Computed values

4H-silicon carbide | PBEsol | cell volume per atom: 10.4 Å³/atom [lab value: SiC (24-layer polytype, R3m): volume 10.37 Å³/atom (diffraction)]
Li4Ta3NbO12 (R3) | MACE-MPA-0 (machine-learned potential) | cell volume per atom: 10.9 Å³/atom
CoNiRu2 (Pmmm) | PBEsol | cell volume per atom: 11.8 Å³/atom
Al2GaAs3 (Imm2) | GFN1-xTB (tight binding) | cell volume per atom: 22.4 Å³/atom
rutile vanadium dioxide (P42/mnm) | PBE | cell volume per atom: 10.0 Å³/atom [lab value: volume 9.77 Å³/atom (diffraction)]
Si3GeC2 (Cc) | PBEsol | cell volume per atom: 13.2 Å³/atom
Mg6SiGe2 (Immm) | PET-OMAD-S (machine-learned potential) | cell volume per atom: 21.3 Å³/atom
HfNi4As2 (P42/mnm) | r2SCAN | cell volume per atom: 13.0 Å³/atom
ordered Mg0.5Cd0.5O (P4/mmm) | MACE-MPA-0 (machine-learned potential) | cell volume per atom: 12.0 Å³/atom
YAlO3 (yttrium orthoaluminate) (R-3c) | PBEsol | cell volume per atom: 10.1 Å³/atom [lab value: YAlO3 (P63/mmc): volume 12.34 Å³/atom (diffraction)]
BCs2GaSe6 (P21) | AM05 | cell volume per atom: 32.5 Å³/atom
ordered Ga2Te1.5S0.5Se (P1) | PBEsol | cell volume per atom: 27.3 Å³/atom
ordered Al0.25Ga0.75N (P-43m) | PBEsol | cell volume per atom: 11.1 Å³/atom
InN3Sc2 (P-3m1) | MACE-MPA-0 (machine-learned potential) | cell volume per atom: 12.0 Å³/atom
gallium antimonide-I | PBE | cell volume per atom: 29.9 Å³/atom
GeSiO4 (C2221) | PBE | cell volume per atom: 15.2 Å³/atom
CuGaSe2 (P-4m2) | r²SCAN+rVV10 | cell volume per atom: 21.5 Å³/atom [lab value: CuGaSe2 (I-42d): volume 21.76 Å³/atom (293 K, diffraction)]
In2N5Sc2Y (Immm) | SevenNet-0 (machine-learned potential) | cell volume per atom: 12.8 Å³/atom
L12 Ag3Au | EAM (force field) | cell volume per atom: 16.8 Å³/atom
tetragonal barium tetrafluorostannate | PET-MAD-S 1.6+D3(BJ) (machine-learned potential) | cell volume per atom: 16.8 Å³/atom
zinc blende copper(I) chloride (F-43m) | PET-OMAD-S (machine-learned potential) | cell volume per atom: 18.5 Å³/atom [lab value: volume 19.90 Å³/atom (diffraction)]
ordered Ga0.75Al0.25As (P3m1) | CHGNet 0.3.0+D3(BJ) (machine-learned potential) | cell volume per atom: 22.5 Å³/atom
indium antimonide-I | PBE+D4 | cell volume per atom: 35.0 Å³/atom [lab value: volume 34.12 Å³/atom (diffraction)]
H4O3Sr (Pmc21) | PBE+D3(BJ) | cell volume per atom: 9.3 Å³/atom
Ti2SnO6 (C222) | rigid-ion Morse (force field) | cell volume per atom: 20.7 Å³/atom
α-tantalum hemicarbide (P-3m1) | SevenNet-0 (machine-learned potential) | cell volume per atom: 14.0 Å³/atom [lab value: volume 13.77 Å³/atom (293 K, diffraction)]
ordered Ba0.75Sr0.25Si2 (R32) | PBE | cell volume per atom: 25.1 Å³/atom
eta-AuSn4 (Ccce) | PET-MAD-S 1.6 (machine-learned potential) | cell volume per atom: 25.6 Å³/atom [lab value: AuSn4 (Aea2): volume 24.84 Å³/atom (diffraction)]
ordered SrHf0.5Zr0.5O3 (I4/m) | PBE | cell volume per atom: 14.0 Å³/atom
Sc2O3 (scandia) (R3m) | SevenNet-l3i5+D3(BJ) (machine-learned potential) | cell volume per atom: 12.3 Å³/atom [lab value: Sc2O3 (Ia-3): volume 11.96 Å³/atom (diffraction)]
CSnTeZn (R3m) | MACE-MPA-0 (machine-learned potential) | cell volume per atom: 21.6 Å³/atom
ErNiRuSi2 (I-4m2) | MACE-MPA-0 (machine-learned potential) | cell volume per atom: 15.7 Å³/atom